First-principles data

At the DD-PBE0 level, the point defect Nb(Ge) in tetragonal germanium dioxide (1 of 8 replaced) shows a calculated maximum gap around the Fermi energy of 2.139 eV, a calculated HOMO-LUMO energy gap ΔEHL of 1.966 eV, a total spin moment per cell of 1 μ_B and a maximum local spin moment of 0.548 μ_B. When undoped GeO2 (rutile, P42/mnm) is measured, the band gap is 4.68 eV (10 K, optical absorption).